DFT results

Compound & Symmetry & Case & Theory & Remark & Result & observed \\
\hline
Ti$_{3}$Mn$_{3}$Sn$_{2}$ & P$\bar{6}$m2 & -0.5% uniaxial strain along [0001] & DFT-PBE & doubtful & volume 16.4 Å³ per atom & - \\
wurtzite CuBr & - & - & SevenNet-l3i5 (machine-learned potential) & - & elastic stiffness c44 8.58 GPa; Poisson's ratio ν$_{H}$ in the Hill approximation 0.401; isotropic aggregate V$_{P}$ 3.384 km s⁻¹; polycrystalline shear wave velocity 1.374 km s⁻¹; Θ$_{D}$ (elastic) 162.6 K & CuBr (F-43m): longitudinal speed of sound 3.33 km/s (single crystal, low temperature, resonant Brillouin scattering), Debye temperature 207 K (300 K) \\
ordered SnS$_{0.25}$Se$_{0.75}$ & Pm & - & rVV10 & - & average nearest-neighbor distance at the 3-coordinate Sn site 2.803 Å & - \\
Cd3Se3O10 & P21 & -1.5% biaxial strain in the (010) plane & PBE0@PBE & - & theoretical lowest direct bandgap 5.758 eV & unstrained Cd3Se3O10 (P21): band gap 4.39 eV (298 K, UV-vis diffuse reflectance) \\
LiAgF$_{4}$ & P2$_{1}$/c & - & r2SCAN+D3(BJ) & - & theoretical band gap 2.04 eV & - \\
FeCoNi & Pmm2 & - & SevenNet-l3i5 (machine-learned potential) & - & ΔE$_{f}$ -0.03 eV per atom & - \\
MAX-phase Mo$_{2}$GaC & - & -1.6% uniaxial strain along [1-100] & PET-OMat-S (machine-learned potential) & - & elastic strain energy 2.303 meV/atom; σ (uniaxial, tension positive) -3.477 GPa & - \\
Ba$_{2}$AlNbO$_{6}$ & Fm$\bar{3}$m & - & DFT-r2SCAN & - & theoretical lowest direct bandgap 3.526 eV & - \\
ordered AlP$_{0.25}$As$_{0.75}$ & Pmm2 & +3% biaxial strain in the (001) plane & GW (G0W0@PBE) & - & theoretical lowest direct bandgap 1.702 eV & - \\
PbGeSi$_{4}$N$_{8}$ & I$\bar{4}$ & - & PET-OMat-S (machine-learned potential) & - & elastic stiffness c44 143.1 GPa; Poisson's ratio ν$_{H}$ in the Hill approximation 0.271; isotropic aggregate V$_{P}$ 8.105 km s⁻¹; polycrystalline shear wave velocity 4.545 km s⁻¹; Θ$_{D}$ (elastic) 672.5 K & - \\
CaSnS$_{2}$ & R$\bar{3}$m & - & DFT-PBE & - & theoretical lowest direct bandgap 1.268 eV & - \\
FePd & R$\bar{3}$m & -2% biaxial strain in the (10-10) plane & MEAM (force field) & - & elastic strain energy 8.248 meV/atom; mean in-plane stress (negative in compression) -4.991 GPa & - \\
In3Ga2AlP6 & P3m1 & - & DFT-HSE06 & - & theoretical band gap 1.40 eV & - \\
HfV$_{3}$N$_{4}$ & R$\bar{3}$m & - & GFN1-xTB (tight binding) & doubtful: it relaxed to a cell whose proportions differ from the given one's by over 8% & elastic stiffness c44 75.64 GPa & - \\
CoCuSn2 & Pmn21 & - & DFT-PBE & - & D$_{calc}$ 8.708 g/cm^3; mean distance to the closest neighbouring atom 2.615 Å; lattice parameter a 3.965 Å; b-axis length 6.413 Å; unit-cell edge length c 5.398 Å; average nearest-neighbor distance at the 6-coordinate Sn site 2.715 Å & - \\
Ca$_{2}$BVO$_{6}$ & R3 & - & DFT-PBEsol & - & volume 11.4 Å³ per atom & - \\
PbCdSeTe & R3m & -1.2% biaxial strain in the (10-10) plane & PET-OMat-S (machine-learned potential) & - & volume 29.0 Å³ per atom & - \\
wurtzite HgS & P6$_{3}$mc & - & mBJ & - & m$_{e}$* 0.09 m₀ & HgS (β, F-43m): electron mass 0.028 m_e \\
α-Mg & - & at 8 GPa & DFT-PBE & - & mean density of states in a window of roughly ±0.2 eV centred on E$_{F}$ 0.379 states/eV per atom & - \\
MgPbPAs & R3m & - & DFT-PBEsol & - & mean density of states in a window of roughly ±0.2 eV centred on E$_{F}$ 0.216 states/eV per atom; average v$_{F}$ 3.159 10⁵ m/s & - \\
Ru$_{3}$Pt & Pm$\bar{3}$m & - & DFT-PBEsol & - & D$_{calc}$ 15.10 g/cm^3; mean distance to the closest neighbouring atom 2.686 Å; lattice parameter a 3.798 Å; average nearest-neighbor distance at the 12-coordinate Ru site 2.686 Å & - \\
Ca2Pb3Si3 & P-4m2 & - & DFT-PBEsol & - & volume 23.1 Å³ per atom & - \\
LuAu$_{2}$B$_{2}$C & I4/mmm & - & DFT-PBEsol & - & ΔE$_{f}$ -0.11 eV per atom & - \\
AlBN2 & P-4m2 & +1.2% shear strain between [100] and [001] & DFT-PBEsol & - & lowest optical-branch frequency at the BZ center (negative for an imaginary mode) 423.6 1/cm; one-third of the trace of the high-frequency dielectric tensor 4.860 & - \\
Ti3MoSi3Ge & Pm & +2% biaxial strain in the (001) plane & DFT-PBEsol & - & lattice parameter a 4.535 Å; b-axis length 3.562 Å; unit-cell edge length c 7.398 Å; D$_{calc}$ 5.511 g/cm^3; mean distance to the closest neighbouring atom 2.550 Å; minimum distance from Ti to its nearest neighbors 2.509 Å & - \\
ordered Zn$_{0.5}$Hg$_{0.5}$S$_{0.5}$Se$_{0.5}$ & R3m & -2% uniaxial strain along [11-20] & DFT-PBEsol & - & elastic strain energy 1.814 meV/atom; σ (uniaxial, tension positive) -1.173 GPa & - \\
Ti$_{4}$W$_{3}$IrSi$_{8}$ & Pm & - & DFT-PBEsol & - & minimum distance from Ir to its nearest neighbors 2.476 Å; largest Ir–ligand distance in the first coordination shell 2.595 Å & - \\
MgFBr & P6$_{3}$/mmc & +2.4% uniaxial strain along [1-100], other dimensions held & LAK & - & directionally averaged hole effective mass (harmonic mean) 1.626 m₀; elastic strain energy 1.269 meV/atom; σ (uniaxial, tension positive) 1.029 GPa & - \\
TiMoN2 & P63/mmc & -2% biaxial strain in the (0001) plane & DFT (LDA) & - & ε$_{⊥}$ (normal to the (0001) plane) 0.935 % & - \\
FeTe$_{2}$ & P6$_{3}$/mmc & - & DFT (LDA) & - & volume 23.1 Å³ per atom & FeTe2 (Pnnm): volume 21.44 Å³/atom (diffraction) \\
cubic SrSnO$_{3}$ & Pm$\bar{3}$m & - & LAK & - & volume 13.7 Å³ per atom & SrSnO3 (Pnma): volume 13.13 Å³/atom (diffraction) \\
MoSe$_{3}$ & P2$_{1}$/m & - & DFT (LDA) & - & lowest optical-branch frequency at the BZ center (negative for an imaginary mode) 38.42 1/cm & - \\